Computed values

With DD-RSH-CAM with spin-orbit coupling, we obtain for BaZnOS (Cmcm) a theoretical bandgap energy of 4.2 eV. When BaZnOS (Cmcm) is measured, the band gap is 3.9 eV (powder, diffuse reflectance).
With r2SCAN, we obtain for LiNi3Ga4 (Im-3m) a V/N of 12 Å³ per atom.
With r2SCAN, we obtain for ZrNb2C2 (R-3m) a V/N of 14 Å³ per atom.
Calculations on MgTi2O4 (R3m) with r2SCAN yield a density of 4.01 g/cm3, a signed distance to the hull of all other phases (positive above) of 20 meV atom⁻¹, a crystal binding energy relative to isolated atoms of 6.30 eV/atom and an electronic density of states at the Fermi level N(E_F) of 0.33 per eV per atom. In the lab, MgTi2O4 (spinel, Fd-3m) shows a density of 4.05 g/cm³ (pycnometry).
Calculations on a (132)-oriented surface of ordered ZnSn0.5Ge0.5As2 (I-4) with r²SCAN+rVV10 (remark: may be polar) yield a surface energy of 0.9 J m-2.
With r2SCAN, we obtain for Ta7Nb8PtC16 (P-1) a ΔE_f of -0.5 eV/atom.
Calculations on a H interstitial in CaPdZn (Pnma) with BEEF-vdW yield a binding energy for single-H insertion of -0.13 eV, a lattice volume expansion due to a single hydrogen interstitial of 3.7 Å^3 and a change in total magnetization of the cell upon insertion of one H atom of 0.00 μB.
Calculations on a Si self-interstitial in forsterite (Mg2SiO4) with r²SCAN, against HSE06's band edges yield a donor CTL below the CB minimum of 1.70 eV and a deepest defect level measured from the nearest band edge of 3.09 eV.
With r2SCAN, we obtain for MgTiN2 (I4_1/amd) a bulk modulus B_0 of 231 GPa.
With r2SCAN, we obtain for ordered Zr0.5Ti1.5C (P-3m1) (remark: the magnetic order is undecided) a net magnetization of 0.1 Bohr magnetons per atom.
Calculations on SrPd2Zn3 (P6/mmm) with r2SCAN yield a ΔE_f of -0.6 eV/atom.
With r²SCAN+rVV10, we obtain for CsICl2 (R-3m) a ΔE_f of -1.4 eV/atom. Experiment gives CsICl2 (R-3m) a formation enthalpy of -511 kJ/mol (powder, reaction calorimetry with aqueous silver nitrate).
With r²SCAN+rVV10, we obtain for Ca2Ga2O5 (Ima2) an energy separation to the next conduction band at the CBM of 2.55 eV, a minimum energy spacing between the highest and second-highest valence bands near the band edge of 0.38 eV, a m_h* along the lightest direction of 0.39 m_0, a depth of the highest opposite-spin valence state below the valence band maximum of 0.00 eV and a vertical energy spacing from the valence band edge to the next band below of 0.46 eV.
Calculations on a (001)-oriented surface of alpha-BaCaAlF7 with r2SCAN yield a surface energy of 0.4 J m-2.
Calculations on Sc2OsPb (P4/mmm) with r2SCAN yield a bulk modulus B_0 of 87 GPa.
With QSGW with the vertex, we obtain for CaZn2P2 (P-3m1) a quasiparticle band gap from QSGW including vertex corrections of 1.86 eV and an E_g^dir (QSGW + vertex) of 2.15 eV.
Calculations on YSBr (Pmmn) with HSE06 yield a theoretical minimum vertical gap between the valence and conduction bands of 3.88 eV.
With r2SCAN, we obtain for Heusler Co2NbGa an average formation energy E_f for a vacancy set of 1.59 eV.
Calculations on Cu2ZnSnTeSe3 (P1) with HSE06+D3 yield a theoretical minimum vertical gap between the valence and conduction bands of 0.95 eV, a theoretical electronic band gap E_g with SOC included of 0.82 eV, a density of 5.95 g/cm3 and a signed distance to the hull of all other phases (positive above) of 15 meV atom⁻¹.
With r2SCAN, we obtain for Mn13Fe3 (P4/mmm) a ΔE_f of 0.1 eV/atom.
With r2SCAN, we obtain for a (10-10)-oriented surface of HgHf4N3 (P6_3/mmc) a surface energy of 1.9 J m-2.
With r2SCAN, we obtain for the (211) surface of Dy4Sb3 (I-43d) (slab: large) a H adsorption energy (r2SCAN) of -1.132 eV.
Calculations on BeAl2SiN4 (I-42m) with r2SCAN yield a bulk modulus B_0 of 219 GPa.
Calculations on a Li interstitial in α-Si3N4 with r2SCAN yield a binding energy for single-Li insertion of -2.35 eV, an insertion voltage V_ins (one Li atom added) of -2.35 V, a lattice volume expansion due to a single lithium interstitial of 2.2 Å^3 and a change in total magnetization of the cell upon insertion of one Li atom of 0.00 μB.
With r2SCAN, we obtain for a (100)-oriented surface of BaSrMgWO6 (F-43m) a surface energy of 1.3 J m-2.
Calculations on BiF3 (P321) (non-spin-polarized) with r²SCAN0 yield a theoretical bandgap energy of 7.9 eV.
Calculations on Gd4C2I5 (Immm) with r2SCAN (remark: the magnetic order is undecided) yield a net magnetization of 0.0 Bohr magnetons per atom.
With r²SCAN, against HSE06's band edges, we obtain for a C interstitial in stannite-type Cu2ZnSnS4 a donor CTL below the CB minimum of 0.93 eV and a deepest defect level measured from the nearest band edge of 0.23 eV.
Calculations on a (0001)-oriented surface of AlGeTe3 (P-31m) with r²SCAN+rVV10 yield a semi-local DFT electron affinity (EA) of 4.27 eV and a semilocal ionization energy of 5.33 eV.
With r2SCAN, we obtain for BaPt5Ge12 (C2/m) a bulk modulus B_0 of 113 GPa.
With r2SCAN, we obtain for Zr5CN4 (R-3m) an elongation of the equilibrium morphology of 1, a degree of flatness of the equilibrium particle shape of 1.01, a ⟨γ⟩_Wulff of 1.619 J m-2, a formation energy at a particle size of 5 nm of -1.587 eV/atom and an ECS sphericity of 0.81.
Calculations on a (011)-oriented surface of CaTm2Se4 (P2/m) with r2SCAN yield a surface energy of 0.6 J m-2.